Computed values

According to LDA, rock-salt strontium telluride (Fm-3m) has a volume of 34.7 Å³/atom.
According to PBE+D3, magnesite (MgCO3) (R-3c) has a volume of 9.5 Å³/atom. In experiments on it, the volume is 9.32 Å³/atom (diffraction).
According to LDA, Au2PtSc3 (P-3m1) has a volume of 17.8 Å³/atom.
At the PET-OMat-S (machine-learned potential) level, alpha-titanium (P6_3/mmc) ((0001) in-plane biaxial strain of +1.5%) shows a volume of 17.7 Å³/atom. Experiment gives unstrained Ti (P63/mmc) a volume of 17.64 Å³/atom (diffraction).